Simulation summary

When Al2CO [I-42d] is calculated with PET-OMAD-S (machine-learned potential), the shear modulus (Hill average) is 74.11 GPa, the Young's modulus (Hill average) is 192.2 GPa, the elastic constant C11 is 195.4 GPa, the elastic constant C12 is 143.8 GPa, the elastic constant C13 is 121.9 GPa and the elastic constant C33 is 255.8 GPa.

We ran GGA-PBEsol on ordered In0.8Al0.2Sb0.6As0.4 [Imm2] (remark: without LO-TO splitting) and found that its highest zone-center phonon frequency is 305 cm-1.

We ran HSE on WP [P63/mmc] (initialized in the NiAs-type phase) (remark: doubtful: it includes the strain energy of another functional's geometry) and found that its energy relative to the Pnma structure is 55.28 meV/atom.

When ScSi2NbO8 [I-4] is calculated with GGA-PBEsol, the elastic Debye temperature is 732.6 K.

We ran HSE on Gd2MnCo2 [Immm] (remark: doubtful: it relaxed to a cell whose proportions differ from the given one's by over 8%) and found that its volume is 21.2 Å³/atom.

When TlGaF6 [R-3] is calculated with GGA-PBEsol (remark: without LO-TO splitting), the highest zone-center phonon frequency is 574 cm-1.

We ran HSE on NaAg3ZrTe4 [P-43m] and found that its calculated band gap is 2.38 eV.

When Y2InP [R-3m] is calculated with r²SCAN, the density of states within about 0.2 eV of the Fermi level is 0.424 states/eV per atom, the mean Fermi velocity is 5.681 10⁵ m/s, the Drude plasma energy (mean over directions) is 3.925 eV, the Drude plasma energy (in the basal plane) is 4.259 eV, the Drude plasma energy (along c) is 3.152 eV and the resistivity times mean free path, ρλ (mean over directions) is 19.80 10⁻¹⁶ Ω m².

When In2GaTe3 [P-3m1] is calculated with optB86b-vdW, the density of states within about 0.2 eV of the Fermi level is 0.399 states/eV per atom.

When ordered Mg0.5Cd0.25Zn0.25Se0.5S0.5 [C2] is calculated with DSH, the calculated band gap is 3.69 eV.

We ran r²SCAN on ordered Mg0.875Zn0.125O [Cmmm] and found that its calculated band gap is 4.33 eV.

We ran r²SCAN on MgZrZn [P4/nmm] (ε_biax = +1.2% in the (001) plane) and found that its lattice constant a is 3.159 Å, its lattice constant c is 11.85 Å, its density is 5.080 g/cm³, its mean distance to the nearest neighbour is 2.859 Å, its shortest distance from Zr to its first shell of neighbours is 2.952 Å and its longest distance from Zr to its first shell of neighbours is 3.222 Å.

We ran GGA-PBEsol on Mg2ZrN2 [P-3m1] and found that its phonon-limited resistivity at 300 K is 18.1 μΩ cm.

We ran GGA-PBEsol on D022 VAl3 (uniaxial strain ∥ [100]: -1.6%) and found that its lowest optical phonon at the zone centre (negative if imaginary) is 222.4 cm⁻¹.

When Zn2Zr3O8 [C2/m] is calculated with DFT-LDA, the calculated band gap is 3.34 eV.

We ran B3PW91 on ordered Mg0.25Zn0.75O [Amm2] and found that its calculated band gap is 3.31 eV. Experiment gives Mg0.25Zn0.75O (alloy, P63mc) a band gap of 3.83 eV (film, optical absorption).